Simulation summary

DFT (PBEsol) run on Sr₃ZrFe₂O₉ (P4/mmm, no. 123) finished: formation energy = -2.48 eV/atom
DSH run on rhombohedral S (R-3), +1.5% biaxial strain in the (0001) plane finished: calculated smallest direct gap = 4.410 eV
PET-OMat-S (machine-learned potential) run on NbNi2Pt3Al2 (P3m1) finished: elastic constant C44 = 57.06 GPa, Poisson's ratio (Hill average) = 0.382, longitudinal speed of sound in a polycrystal = 4.558 km/s, transverse speed of sound in a polycrystal = 1.990 km/s, elastic Debye temperature = 272.9 K
r2SCAN meta-GGA run on SrPt₂Zn₃ (Cmcm, no. 63) finished: volume = 19.0 Å³/atom
mBEEF run on CoPd (Pm-3m), on the lattice of CoNi finished: density of states within about 0.2 eV of the Fermi level = 0.697 states/eV per atom, mean Fermi velocity = 5.028 10⁵ m/s, spin polarisation near the Fermi level = -77.86 %, largest spin moment on one atom = 2.036 μB; vs experimental value: unstrained Co0.5Pd0.5 (alloy, Fm-3m): ordered moment 1.97 μB (for Co, magnetic diffuse neutron scattering)
MACE-MPA-0 (machine-learned potential) run on LaCoBi₂ (P4/nmm, no. 129) finished: volume = 26.3 Å³/atom
r²SCAN+rVV10 run on WCo2Ni (P4/mmm), -1.2% uniaxial strain along [001] (remark: doubtful: the average over energy may be far from the value at the Fermi level itself, and can even change the other way) finished: density of states within about 0.2 eV of the Fermi level = 0.510 states/eV per atom
DFT (PBEsol) run on PdAuSn₂ (P3̄m1, no. 164), at 2 GPa finished: elastic constant C13 = 95.52 GPa, elastic constant C33 = 178.1 GPa, elastic constant C44 = 53.81 GPa, Poisson's ratio (Hill average) = 0.385, longitudinal speed of sound in a polycrystal = 3.789 km/s, transverse speed of sound in a polycrystal = 1.637 km/s